CaIr₂Zn₄ (I4/mmm), (101)-oriented surface, thickness t = 4.1 Å
functional: r2SCAN+SOC
calculated band gap: 0.00 eV

Zr₂AuGe₂ (P4/mbm), (100)-oriented surface, thickness t = 10.2 Å
functional: HISS
calculated band gap: 0.00 eV

In₈Se, (100)-oriented film, thickness ~11 Å, Ga replacing the outermost In atoms
functional: HISS
calculated band gap: 0.00 eV

copper germanium sulphide (Imm2), (100)-oriented surface, thickness t = 7.5 Å
functional: r2SCAN+SOC
calculated band gap: 0.33 eV
experiment: bulk Cu2GeS3 (Cc): band gap = 1.65 eV (powder, 295 K, quantum-efficiency edge)